Computed values

According to DFT (PBEsol), Sn2InAg (P4/mmm, tetragonal) (+4.5% shear, axes [100] and [001]) (remark: doubtful) has a strain-induced change in total energy of 0.229 meV/atom.
According to SG4, HgHI (P1) (remark: doubtful) has a harmonic mean of the directional hole effective masses of 2.040 m_e.
At the PET-OMAD-S (machine-learned potential) level, SrZnInGe2 (Imm2) (remark: without LO-TO splitting) shows a highest optical phonon frequency at Γ of 215 cm⁻¹.
According to DFT (r2SCAN), Ti2CGe MAX phase (P63/mmc, hexagonal) (under biaxial strain of +0.5% in the (10-10) plane) has a total EPC strength λ of 0.370 and a conduction-electron mean free path at 300 K of 7.226 nm.
According to r²SCAN+D3(BJ)-ATM, Na3Fr2Br2Cl3 (Cm, monoclinic) (remark: doubtful) has a harmonic mean of the directional hole effective masses of 3.995 m_e.
At the DFT (r2SCAN) level, CdCo2P2 (I4/mmm) (+0.75% biaxial strain in the (100) plane) (remark: without LO-TO splitting) shows a highest optical phonon frequency at Γ of 445 cm⁻¹.
At the DFT (PBEsol) level, ZrTe (P-6m2) shows a cell volume per atom of 23.3 A^3/atom. Experimentally, it has a volume of 23.68 Å³/atom (diffraction).
At the SevenNet-l3i5 (machine-learned potential) level, AgMnAlTe3 (P1) shows a cell volume per atom of 31.5 A^3/atom.
At the r²SCAN+D3(BJ) level, Sr2OPo (P4/nmm, tetragonal) (+4.5% shear, axes [001] and [110]) shows a calculated electronic band gap of 2.23 eV.
At the DFT (PBEsol) level, Sn3Mo2Sb (Fmm2, orthorhombic) shows a density of states within about 0.2 eV of the Fermi energy of 0.503 states/eV per atom, a shear modulus (VRH average) of 81.34 GPa, a Young's modulus (Voigt–Reuss–Hill average) of 202.7 GPa, a ν_VRH of 0.246, a polycrystalline longitudinal sound velocity of 5.139 km/s and an isotropic aggregate V_S of 2.982 km/s.
At the TM level, MoW2Nb3 (P2/m, monoclinic) shows a density of states within about 0.2 eV of the Fermi energy of 0.652 states/eV per atom.
At the PET-OMAD-S+D3(BJ) (machine-learned potential) level, In2LaCsI6 (R3, rhombohedral) (under biaxial strain of +0.8% in the (0001) plane) shows a cell volume per atom of 43.9 A^3/atom.
According to rev-vdW-DF2, Ni4Mg2AsP3 (Amm2, orthorhombic) (+5.4% shear, axes [100] and [001]) has a density of states within about 0.2 eV of the Fermi energy of 0.436 states/eV per atom.
According to PET-OMAD-S (machine-learned potential), In8As5Sb3 (R3m) has a formation energy per atom of -0.13 eV atom⁻¹.
At the DFT (PBEsol) level, Cu3Au3Ti2ZrHf3 (Cmm2, orthorhombic) (-1.2% uniaxial deformation along [001]) shows a density of states within about 0.4 eV of the Fermi energy of 0.550 states/eV per atom, a strain-induced change in total energy of 0.998 meV/atom and a tension-positive uniaxial stress of -1.527 GPa.
At the vdW-DF2 level, Ga3PtBa (I4mm, tetragonal) shows a cell volume per atom of 25.2 A^3/atom.